Simulation summary

r²SCAN run on TiTaAl₆ (space group P4/mmm, no. 123) finished: lattice constant a = 3.824 Å, lattice constant c = 8.552 Å
GGA-PBEsol run on In₅AlAs₆ (space group P1, no. 1), Mg at the In position (Mg_In) (site 2 of 5), 1 in every 20 substituted (remark: doubtful) finished: substitution energy = 0.01 eV
LDA run on C54-titanium disilicide (010), 10.2 Å thick finished: density of states within about 0.2 eV of the Fermi level = 0.535 states/eV per atom
Stillinger-Weber (force field) run on Zn₂Hg₂S₃Se (space group Pmm2, no. 25) finished: shear modulus (Hill average) = 22.95 GPa, Young's modulus (Hill average) = 62.08 GPa, highest zone-centre vibration of the computed cell = 430.3 cm⁻¹, Poisson's ratio (Hill average) = 0.352, longitudinal speed of sound in a polycrystal = 3.984 km/s, transverse speed of sound in a polycrystal = 1.901 km/s
revPBE run on VMoCo₃Ni (space group C2, no. 5) finished: calculated band gap = 0.00 eV
BLYP run on bcc chromium metal (remark: doubtful) finished: calculated band gap = 0.00 eV; vs observed: band gap = 0 eV (bcc, a metal, no gap)
GGA-PBEsol run on TiVFe2 (space group P4/mmm), (110) surface, 6.1 Å film finished: mean distance to the nearest neighbour = 2.411 Å, distance between the film's outermost nuclei = 4.362 Å, shortest distance between two atoms = 2.318 Å
GGA-PBE run on SrGeTeS₆ (11-20) (space group P312, no. 149), 12.7 Å thick (remark: doubtful: the cells may differ in a second way, such as a distortion that only some of them made, so their differences needn't come from the stated change) finished: electron affinity = 4.64 eV
PBE0@PBE run on ordered Si₀.₅Ge₀.₅ (010) (space group Ama2, no. 40), 22.2 Å thick hydrogen-passivated film finished: electron affinity = 3.29 eV
GGA-PBEsol run on RuCoAl₄ (space group R-3m, no. 166), neutral Al vacancy defect (Vac_Al) (10-fold site), cell size N_atoms = 24 finished: density of states within about 0.4 eV of the Fermi level = 0.508 states/eV per atom
PET-MAD-S 1.6 (machine-learned potential) run on Ta₂W₂Mo (space group Fmm2, no. 42) finished: lowest optical phonon at the zone centre (negative if imaginary) = 61.17 cm⁻¹
RPBE run on Hf₂SiGeO₈ (space group Immm, no. 71) (remark: doubtful: it includes the strain energy of another functional's geometry) finished: formation energy = -2.43 eV per atom
r²SCAN run on Janus PtSSe (space group P3m1), sheet, 3 layers (remark: doubtful) finished: density of states within about 0.2 eV of the Fermi level = 0.117 states/eV per atom
GGA-PBEsol run on gadolinium orthogallate (001) (space group C2/m, no. 12), 11.6 Å thick finished: mean distance to the nearest neighbour = 1.942 Å, distance between the film's outermost nuclei = 10.26 Å, shortest distance between two atoms = 1.780 Å
r2SCAN+rVV10 run on ReRuB₄ (space group P-6m2, no. 187), neutral Ru vacancy defect (Vac_Ru), cell size N_atoms = 24 finished: density of states within about 0.4 eV of the Fermi level = 0.255 states/eV per atom
PBE0 run on monoclinic hafnium dioxide, neutral O vacancy defect (Vac_O) (3-fold site), cell size N_atoms = 24 finished: calculated widest gap near the Fermi level = 3.471 eV, calculated gap between filled and empty levels = 2.651 eV; vs observed: undoped HfO2 (monoclinic, P21/c): band gap = 5.7 eV
MACE-MPA-0 (machine-learned potential) run on In₃As₂Sb (space group I-4m2, no. 119), Si at the Sb position (Si_Sb), 1 in every 5 substituted finished: substitution energy = 0.80 eV
MACE-MPA-0+D3(BJ) (machine-learned potential) run on zinc-blende hafnium monocarbide (110), 7.1 Å thick finished: surface energy = 2.27 J/m²; vs observed: HfC (phase not stated): mean surface energy = 2.13 J/m² (1723 K, multiphase equilibrium)
GGA-PBEsol run on alpha-titanium aluminium carbide 312, Mo at the Ti position (Mo_Ti) (3-fold site), dopant: Mo, 5.56% (remark: doubtful: the average over energy may be far from the value at the Fermi level itself, and can even change the other way) finished: density of states within about 0.4 eV of the Fermi level = 0.327 states/eV per atom
LDA run on MoVS₄ (space group P-6m2, no. 187) finished: density of states within about 0.4 eV of the Fermi level = 0.399 states/eV per atom, largest spin moment on one atom = 0.000 μB
optB88-vdW run on ordered Sc₀.₇₅In₀.₂₅N (11-20) (space group R-3m, no. 166), 6.5 Å thick finished: ionization energy = 4.36 eV
GGA-PBE run on TiTaSiGe (100) (space group Pmn2₁, no. 31), 7.0 Å thick finished: mean distance to the nearest neighbour = 2.522 Å, distance between the film's outermost nuclei = 5.665 Å, shortest distance between two atoms = 2.479 Å
rev-vdW-DF2 run on SnZnSSe (space group R3m, no. 160) (remark: doubtful) finished: electron effective mass = 0.39 electron masses
LDA run on SC16 aluminium arsenide (001), 13.9 Å thick finished: calculated smallest direct gap = 1.044 eV; vs observed: bulk AlAs (zincblende, F-43m): smallest direct gap = 3.02 eV (300 K, earlier measurement quoted from literature)
GGA-PBE run on CdZnSb₃I (010) (space group Cc, no. 9), 10.0 Å thick (remark: doubtful: it includes the strain energy of another functional's geometry) finished: surface energy = 0.51 J/m²
GGA-PBEsol run on PtNiGeSi (space group P4mm, no. 99) finished: lattice constant a = 3.315 Å, lattice constant c = 4.948 Å, density = 10.82 g/cm³, mean distance to the nearest neighbour = 2.432 Å, shortest distance between two atoms = 2.411 Å
r²SCAN run on ordered Ge₀.₅Si₀.₅O₂ (010) (space group P2₁2₁2, no. 18), 9.4 Å thick (remark: doubtful: it includes the strain energy of another functional's geometry) finished: surface energy = 1.36 J/m²
SevenNet-l3i5 (machine-learned potential) run on ordered Ga₀.₅Al₀.₅P (space group R3m, no. 160), Se at the P position (Se_P) (next to 3 Al and 1 Ga), biaxial ε∥ = +4.5% in (0001) ({111} in cubic indices), 1/14 substitution finished: substitution energy = -0.61 eV
MACE-MPA-0 (machine-learned potential) run on Pb3SnTeS3 (space group P4/mmm) (remark: doubtful: the cell and its end members may not have kept one structure) finished: energy of mixing from Pb3SnS4 and Pb3SnTe4 in the P4/mmm structure = 27.22 meV/atom
GGA-PBE run on wulfenite (lead(II) molybdate) finished: lattice constant a = 5.509 Å, lattice constant c = 12.31 Å, density = 6.525 g/cm³, mean distance to the nearest neighbour = 1.932 Å, shortest distance between two atoms = 1.786 Å; vs observed: a = 5.41, c = 12.08 Å, density = 6.9 g/cm³ (tetragonal, single crystal, 293 K)
GGA-PBE run on SrIn₂P₂ (11-20) (space group P6₃/mmc, no. 194), 8.3 Å thick finished: ionization energy = 3.63 eV
GGA-PBE run on In2Ga2N3As (space group Pm), neutral N vacancy (site 3 of 3), 32-atom cell finished: mean outward shift of the defect site's first shell of neighbours = -0.041 Å, largest shift of a host atom = 0.548 Å